DFT results

Formula & Symmetry & System & Method & Remark & Result & experiment \\
\hline
Cr3CN & Cmcm & P substituting for N, 1 in 6 & r2SCAN & - & a 2.805 Å; b-axis length 9.370 Å; c lattice constant 6.886 Å; ⟨d⟩ from the doped site to its 6 NNs 2.172 Å; change in cell volume per atom 4.217 % & - \\
BaZn2Sb2 & P-3m1 & - & r2SCAN & - & a 4.575 Å; c lattice constant 8.019 Å; density 5.844 g cm⁻³; avg. NN distance r$_{NN}$ 2.878 Å; minimum distance between any two atoms 2.726 Å & - \\
EuCuGa$_{3}$ & #107 & substitutional Pb impurity at the Ga site (5-fold site), substitution level 1/15 & PBEsol & not the ground state & a 4.228 Å; c lattice constant 10.50 Å; ⟨d⟩ from the doped site to its 5 NNs 2.775 Å; change in cell volume per atom 3.141 % & - \\
Ag$_{7}$Al$_{3}$ & #2 & substitutional Sn impurity at the Al site (next to 12 Ag), substitution level 1/9 & r2SCAN & - & a 4.118 Å; b-axis length 5.719 Å; c lattice constant 7.650 Å; ⟨d⟩ from the doped site to its 12 NNs 2.947 Å; change in cell volume per atom 1.754 % & - \\
Mg$_{2}$Pt & #140 & substitutional Tl impurity at the Mg site, substitution level 1/16 & r2SCAN & - & a 6.354 Å; c lattice constant 5.626 Å; ⟨d⟩ from the doped site to its 4 NNs 2.862 Å; change in cell volume per atom 0.850 % & - \\
Zr3HfO8 & Pmm2 & N substituting for O (site 1 of 6), 6.25% N & r2SCAN & - & a 3.451 Å; b-axis length 7.634 Å; c lattice constant 5.187 Å; ⟨d⟩ from the doped site to its 2 NNs 2.133 Å; change in cell volume per atom 1.549 % & - \\
RbKPb$_{2}$I$_{6}$ & #146 & substitutional Te impurity at the I site (site 1 of 2), substitution level 1/18 & r2SCAN & - & a 8.712 Å; c lattice constant 21.88 Å; ⟨d⟩ from the doped site to its 4 NNs 3.553 Å; change in cell volume per atom 0.157 % & - \\
ordered Mg$_{2}$In$_{2.5}$Ga$_{0.5}$ & - & (001) slab, slab thickness of about 14 Å, surface indexed in the ordered cell & PBEsol & - & a 5.363 Å; b-axis length 6.347 Å; avg. NN distance r$_{NN}$ 2.980 Å; thickness between the outermost atoms 11.84 Å & - \\
Ti3IrO & I4/mcm & Fe substituting for Ir, 1 in 8 & r2SCAN & - & a 5.667 Å; c lattice constant 8.318 Å; ⟨d⟩ from the doped site to its 8 NNs 2.622 Å; change in cell volume per atom -0.593 % & - \\
Ir$_{2}$RhGa$_{4}$ & #139 & - & r2SCAN & - & a 6.038 Å; c lattice constant 5.830 Å & - \\
K2NaBP2 & C2/m & - & r2SCAN & - & a 12.54 Å; b-axis length 4.981 Å; c lattice constant 12.09 Å & a = 12.561, b = 5.003, c = 12.092 Å (diffraction, on the paper's own axes) \\
InAl$_{3}$As$_{3}$Sb & #8 & - & HSE06 & - & a 13.78 Å; b-axis length 4.176 Å; c lattice constant 7.248 Å; density 4.385 g cm⁻³; avg. NN distance r$_{NN}$ 2.503 Å; angle between the a and c axes of the conventional cell 100.0 deg & - \\
La4MnOS6 & P63mc & - & r2SCAN & not the ground state & a 9.518 Å; c lattice constant 6.855 Å & a = 9.477, c = 6.825 Å (diffraction) \\
MgCoPd$_{6}$ & #123 & substitutional Pt impurity at the Pd site (next to 4 Mg and 8 Pd), substitution level 1/24 & PBEsol & - & a 3.848 Å; c lattice constant 7.729 Å; ⟨d⟩ from the doped site to its 12 NNs 2.759 Å; change in cell volume per atom 0.012 % & - \\
TaPt$_{2}$S$_{3}$Se$_{3}$ & #8 & - & r²SCAN+D3(BJ) & - & a 12.91 Å; b-axis length 3.555 Å; c lattice constant 8.380 Å; density 8.103 g cm⁻³; avg. NN distance r$_{NN}$ 2.425 Å; angle between the a and c axes of the conventional cell 105.6 deg & - \\
Zr5Si2As & Fmmm & Nb substituting for Zr (4-fold site), 1 in 20 & r2SCAN & - & a 9.787 Å; b-axis length 9.793 Å; c lattice constant 12.69 Å; ⟨d⟩ from the doped site to its 4 NNs 2.691 Å; change in cell volume per atom -0.645 % & - \\